{"formula": "La3Al4", "sg": "Immm, no. 71", "xc": "DFT (r2SCAN)", "formation energy per atom [eV atom⁻¹]": -0.45}
{"formula": "KHgScO3", "sg": "P-1", "xc": "DFT (r2SCAN)", "formation energy per atom [eV atom⁻¹]": -2.15}
{"formula": "LaLuAu2O4", "sg": "C2/m, no. 12", "xc": "hybrid DFT (HSE06)", "calculated energy band gap [eV]": 3.61}
{"formula": "orthorhombic osmium diboride", "sg": "Pmmn, no. 59", "xc": "DFT (r2SCAN)", "V/N [Å³ per atom]": 9.2, "lab value": "volume 9.18 Å³/atom (diffraction)"}
{"formula": "KTl2NbTe4", "sg": "I-42m", "xc": "r2SCAN+rVV10", "density [g/cc]": 6.05, "signed distance to the hull of all other phases (positive above) [meV per atom]": 21, "energy of cohesion [eV atom⁻¹]": 3.38}
{"formula": "LiMoF6", "sg": "Fm-3m, no. 225", "xc": "DFT (r2SCAN)", "maximum on-site magnetic moment [μ_B]": 0.52, "volume magnetization μ0M [T]": 0.10, "magnetic energy difference ΔE = E_other − EFM (lowest-energy other order) [meV per magnetic atom]": 1}
{"formula": "In2CrBr4", "sg": "Cmce, no. 64", "xc": "r2SCAN+rVV10 fit to orders, mean field", "mean-field estimate of the Curie point from Jij fitted to spin-configuration energies [K]": 721}
{"formula": "cesium tungstate", "sg": "Pnma, no. 62", "case": "ISPIN = 1", "xc": "r2SCAN+U", "V/N [Å³ per atom]": 23.6}